## Mn₃N (space group No. 182), -1.6% biaxial strain parallel to (101̄0)
DFT (PBEsol) results
volume: 9 Å³ per atom

## CsSrP (space group P4/nmm)
DFT (PBEsol) results
bulk modulus B: 21 GPa

## VRhTe (space group F-43m)
SevenNet-l3i5 (machine-learned potential) results
volume: 20 Å³ per atom

## CaCdCu₄O₆ (space group No. 25), lattice parameters set to SrCaCu₄O₆ values
r2SCAN meta-GGA results
mean nearest-neighbour (NN) spacing: 1.987 angstrom
mean Cd-site bond distance (CN = 8): 2.598 angstrom

## CuZrF₆ (space group No. 87)
r2SCAN meta-GGA results
largest local spin magnetic moment μ_spin: 0.842 μ_B

## W₃Se₂Te₄ (space group No. 156), uniaxial strain ε = +1.6% along [11̄00]
rev-vdW-DF2 results
electron effective mass: 0.45 m0

## Ta2O5 (space group C2/m), -1.2% uniaxial strain along [100]
DFT (PBEsol) results
volume: 18 Å³ per atom
measured: unstrained Ta2O5 (Pmmm): volume = 12.73 Å³/atom (diffraction)

## InAl3N3As (space group Cm)
DFT (PBEsol) results
remark: doubtful: the cell may not be fully relaxed
bulk modulus B: 53 GPa